Calculated properties

Compound, Space group, System, experimental value, Functional, Remark, Result
Hf2MoCN2, P3m1, -, -, PBE, -, density of states within about 0.2 eV of the Fermi level 0.373 states/eV per atom
SnGe3, P-4m2, "(110) in-plane biaxial strain of +2%, no out-of-plane cell relaxation", -, PBEsol, -, "density of states within about 0.2 eV of the Fermi level 0.069 states/eV per atom; energy relative to the unstrained cell 7.983 meV/atom; mean in-plane stress, positive in tension 2.482 GPa"
TaSiCSn, Pmm2, -1.6% (001) biaxial strain, -, PBE, -, "density of states within about 0.2 eV of the Fermi level 0.480 states/eV per atom; mean Fermi velocity 4.273 10⁵ m/s; mean in-plane stress, positive in tension -3.765 GPa"
Hf3Zr3N4, Cm, uniaxial strain ∥ [001]: -1%, -, PBEsol, -, "density of states within about 0.2 eV of the Fermi level 0.450 states/eV per atom; energy relative to the unstrained cell 1.228 meV/atom; uniaxial stress, positive in tension -2.905 GPa"
Ni3Cu4, I4/mmm, -, -, r2SCAN, -, density of states within about 0.2 eV of the Fermi level 0.745 states/eV per atom; spin polarisation near the Fermi level -40.39 %; largest spin moment on one atom 0.578 μB
δ′-NbN, P63/mmc, +2.4% biaxial strain in the (0001) plane, -, PBEsol, -, "density of states within about 0.2 eV of the Fermi level 0.247 states/eV per atom; mean Fermi velocity 4.799 10⁵ m/s; energy relative to the unstrained cell 26.15 meV/atom; mean in-plane stress, positive in tension 16.19 GPa"
HfVO4, I-4m2, -, -, PBEsol, -, density of states within about 0.2 eV of the Fermi level 0.559 states/eV per atom; spin polarisation near the Fermi level 95.41 %; largest spin moment on one atom 0.986 μB; energy relative to the P21/c structure 18.43 meV/atom
PdNi3Si4, Pm, uniaxial strain ∥ [100]: -1%, -, PBE, -, "density of states within about 0.2 eV of the Fermi level 0.309 states/eV per atom; energy relative to the unstrained cell 0.882 meV/atom; uniaxial stress, positive in tension -1.916 GPa"
ZrPtSe4, P-3m1, uniaxial strain ∥ [11-20]: -1%, -, LDA, -, density of states within about 0.2 eV of the Fermi level 0.172 states/eV per atom
HfWN2, P-6m2, at 8 GPa, -, SCAN, -, density of states within about 0.2 eV of the Fermi level 0.214 states/eV per atom; mean Fermi velocity 2.920 10⁵ m/s
Ag, Im-3m, -, -, PBEsol, -, density of states within about 0.2 eV of the Fermi level 0.279 states/eV per atom; mean Fermi velocity 13.77 10⁵ m/s; elastic constant C11 108.7 GPa; elastic constant C12 119.4 GPa; elastic constant C44 69.06 GPa
SnSi2CGe2, Imm2, -, -, rSCAN, -, density of states within about 0.2 eV of the Fermi level 0.214 states/eV per atom
BC8 Sn, -, -, -, PBEsol, -, density of states within about 0.2 eV of the Fermi level 0.267 states/eV per atom; energy relative to the diamond structure 57.25 meV/atom
PbGeSe3, R3m, -, -, PBE, -, density of states within about 0.2 eV of the Fermi level 0.446 states/eV per atom
Ag5AuSn2, Pmm2, in the unit cell of Ag5CuSn2, -, r2SCAN, -, density of states within about 0.2 eV of the Fermi level 0.274 states/eV per atom
tetragonal perovskite SrRuO3, I4/mcm, +1.5% (110) biaxial strain, "SrRuO3 (Pnma): ordered moment = 1.4 μB (for Ru, at a low temperature, by neutron diffraction, on a powder)", LDA (VWN), -, density of states within about 0.2 eV of the Fermi level 0.699 states/eV per atom; spin polarisation near the Fermi level -12.08 %; largest spin moment on one atom 0.806 μB
GeSiC, Imm2, -, -, RPBE, -, density of states within about 0.2 eV of the Fermi level 0.078 states/eV per atom
MnNbAs2, P-3m1, +1% biaxial strain in the (0001) plane, -, PBE, doubtful: it relaxed to a cell whose proportions differ from the given one's by over 8%, "density of states within about 0.2 eV of the Fermi level 0.547 states/eV per atom; mean Fermi velocity 3.436 10⁵ m/s; spin polarisation near the Fermi level -33.79 %; largest spin moment on one atom 3.612 μB; energy relative to the unstrained cell 1.159 meV/atom; mean in-plane stress, positive in tension 1.247 GPa"
Mn3Fe3Si2, P-6m2, -, -, LDA, -, density of states within about 0.2 eV of the Fermi level 1.526 states/eV per atom; spin polarisation near the Fermi level 9.68 %; largest spin moment on one atom 0.941 μB
VTiTe4, P2/m, -, -, PBE, -, density of states within about 0.2 eV of the Fermi level 0.569 states/eV per atom; spin polarisation near the Fermi level 56.47 %; largest spin moment on one atom 1.954 μB
VRu5Co4, P4/mmm, in the unit cell of VFe5Co4, -, revPBE, -, density of states within about 0.2 eV of the Fermi level 1.217 states/eV per atom; spin polarisation near the Fermi level -44.84 %; largest spin moment on one atom 1.321 μB
ZnCuSi, P-62m, -, -, r2SCAN, -, density of states within about 0.2 eV of the Fermi level 0.378 states/eV per atom
BiTe3, R3m, -, -, PBEsol, -, density of states within about 0.2 eV of the Fermi level 0.682 states/eV per atom; mean Fermi velocity 7.307 10⁵ m/s
PdNiAu2Sn4, P-3m1, +1.2% (0001) biaxial strain, -, PBE, -, density of states within about 0.2 eV of the Fermi level 0.437 states/eV per atom
WN, P63/mmc, -, -, PBE+SOC, -, density of states within about 0.2 eV of the Fermi level 0.304 states/eV per atom
CoNi2Si6, I4/mmm, +0.5% (110) biaxial strain, -, LDA, -, density of states within about 0.2 eV of the Fermi level 0.174 states/eV per atom
HgSnN2, R3m, uniaxial strain ∥ [11-20]: -2.4%, -, PBEsol, -, "density of states within about 0.2 eV of the Fermi level 0.227 states/eV per atom; mean Fermi velocity 1.730 10⁵ m/s; energy relative to the unstrained cell 2.028 meV/atom; uniaxial stress, positive in tension -1.753 GPa"
ZnGeN2, P-6m2, 0.5 GPa, -, r2SCAN+rVV10, -, density of states within about 0.2 eV of the Fermi level 0.363 states/eV per atom
SiGa, I-4m2, -, -, r2SCAN, -, density of states within about 0.2 eV of the Fermi level 0.404 states/eV per atom; mean Fermi velocity 11.86 10⁵ m/s
Ca2Sn, P63/mmc, in the unit cell of Ca2Ge, -, PBEsol, -, density of states within about 0.2 eV of the Fermi level 0.089 states/eV per atom
FeCoPtNi, Pmmm, "(001) in-plane biaxial strain of +1.5%, no out-of-plane cell relaxation", -, rVV10, -, density of states within about 0.2 eV of the Fermi level 0.694 states/eV per atom; mean Fermi velocity 3.451 10⁵ m/s; spin polarisation near the Fermi level -52.60 %; largest spin moment on one atom 2.904 μB
MgY2Ge2, P4/mbm, -, -, rSCAN, -, density of states within about 0.2 eV of the Fermi level 0.242 states/eV per atom